Computed values

[PBEsol] Si3C2Ge (Pmn21), (110) surface, 8.9 Å film: N(E) within ~0.2 eV of EF = 0.209 states/eV per atom
[N12] hafnium titanium silicide HfTi2Si2 (P4/mbm): N(E) within ~0.2 eV of EF = 0.805 states/eV per atom
[PBEsol] Ti-Mn-Cu compound Ti5Mn4Cu (P4/mmm): K0 = 175 GPa
[HSE06] barium copper bismuth selenide BaCuBiSe3 (P2_1/m), (010) facet, 6.2 Å thick film: surface energy γ = 0.51 J/m^2
[PBEsol] V-W compound V9W4 (R-3m), neutral Va_W center (15-fold site), periodic cell with 52 atoms: N(E) within ~0.4 eV of EF = 0.956 states/eV per atom
[HSE06] Ba5Bi2OTe (P4/mmm), I_Te center, site fraction 1/4 (remark: doubtful: it includes the strain energy of another functional's geometry): substitution energy E_sub = 0.89 eV
[AM05] YScSe2 (Cm): theoretical electronic band gap = 0.00 eV
[PBEsol] anticotunnite Li2O, P_O center, P doping level: 6.25%: theoretical largest eigenvalue gap in the neighborhood of the Fermi level = 3.803 eV, theoretical energy of the lowest unoccupied state relative to the highest occupied state = 0.357 eV [expt.: undoped Li2O (Fm-3m): optical gap 6.6 eV (optical absorption)]
[r2SCAN] ordered YSc1.5In0.5N3 (Pmmm), Al_In center, site fraction 1/4: length of lattice vector a = 3.300 Å, cell length b = 4.642 Å, cell parameter along the c axis = 9.907 Å, average distance from the impurity site to the 6 nearest atoms = 2.311 Å, atomic volume change ΔΩ/Ω0 = -0.656 %
[r²SCAN+SOC] Sc-Pt-Zn compound ScPt6Zn (P4/mmm), Ag_Zn center, site fraction 1/4: N(E) within ~0.4 eV of EF = 0.712 states/eV per atom
[HSE06] Mg2MnCl6, neutral Mg-on-Cl antisite (next to 2 Mg and 1 Mn) in a sheet, 27-atom cell: thickness excluding van der Waals radii = 4.188 Å, average displacement of first-nearest-neighbor atoms away from the defect site = -0.088 Å, greatest distance moved by any host atom = 0.292 Å
[PET-OMAD-S (machine-learned potential)] Mg-Pd-In compound Mg2PdIn (P4/mmm): cell volume per atom = 18.2 A^3/atom
[r2SCAN] zirconium zinc nitride Zr4ZnN3 (P6_3/mmc), neutral Zn_i center, periodic cell with 48 atoms: N(E) within ~0.4 eV of EF = 0.304 states/eV per atom
[r2SCAN] AlB2-type YSi2, Mg_Si center, site fraction 1/16: length of lattice vector a = 4.120 Å, cell parameter along the c axis = 3.978 Å, average distance from the impurity site to the 3 nearest atoms = 2.474 Å, atomic volume change ΔΩ/Ω0 = 1.863 %
[r2SCAN] SrAs2Se3S (P1): polycrystalline shear wave velocity = 1.451 km s⁻¹, ΘD (elastic) = 157.4 K
[HSE06] scandium silicide Sc3Si5 (P31m), neutral Si_Sc center, periodic cell with 24 atoms (remark: doubtful: the average over energy may be far from the value at the Fermi level itself, and can even change the other way): N(E) within ~0.4 eV of EF = 0.288 states/eV per atom
[optB88-vdW] 1T-HfS2 (P-3m1), Au_Hf center, site fraction 1/9 (remark: doubtful): theoretical largest eigenvalue gap in the neighborhood of the Fermi level = 0.282 eV [expt.: undoped HfS2 (P-3m1): band gap 1.96 eV]
[PBEsol] NaAgF4 (Fmmm), K substituting for Na, 1 in 4 (remark: doubtful: it relaxed to a cell whose proportions differ from the given one's by over 8%): theoretical largest eigenvalue gap in the neighborhood of the Fermi level = 3.807 eV, theoretical energy of the lowest unoccupied state relative to the highest occupied state = 1.567 eV
[HSE06] strontium iridium oxide Sr2IrO3 (Immm), (100) facet, 3.6 Å thick film: work function φ = 2.01 eV
[r2SCAN] manganese cobalt germanide Mn2CoGe (F-43m), Mg_Ge center, site fraction 1/8: N(E) within ~0.4 eV of EF = 0.402 states/eV per atom, spin polarization P close to the Fermi level = -8.16 %, net spin magnetization integrated over the cell = 69.99 μB, maximum local spin moment = 3.830 μB
[PBEsol] Ag4TaVP2O12 (Cm): cell volume per atom = 12.8 A^3/atom
[MACE-MPA-0 (machine-learned potential)] ordered K0.5Na1.5O (Imma): K0 = 30 GPa
[PBEsol] Ag2ZnSiS2Te2 (Fmm2): cell volume per atom = 24.4 A^3/atom
[r2SCAN] francium iron fluoride Fr3FeF6 (Fm-3m), (110) facet, 13.5 Å thick film: ionisation energy = 5.50 eV
[r2SCAN] MgScPtAu (F-43m): N(E) within ~0.4 eV of EF = 0.472 states/eV per atom
[HSE06] SnSCNF (Pnma): theoretical electronic band gap = 3.55 eV
[HSE06+D3(BJ)] ZnSbI (C2/c), Ag_Zn center, site fraction 1/10: substitution energy E_sub = 1.02 eV
[PBEsol] VRu4Ge3 (I4/mmm) (remark: without LO-TO splitting): highest optical phonon frequency at Γ = 302 cm^-1
[r2SCAN] scandium hafnium nitride Sc4HfN4 (I4/m), Zr_Hf center, site fraction 1/4: N(E) within ~0.4 eV of EF = 0.323 states/eV per atom
[LAK] AgGaSeS (Pc) (remark: doubtful: it includes the strain energy of another functional's geometry): E_form = -0.66 eV/atom
[PBEsol] mercury zinc sulfide HgZn2S3 (P2_1), (110) facet, 3.8 Å thick film: ionisation energy = 5.97 eV
[r2SCAN] Ti3Sn (Pm-3m), In substituting for Sn, 1 in 8: substitution energy E_sub = 0.53 eV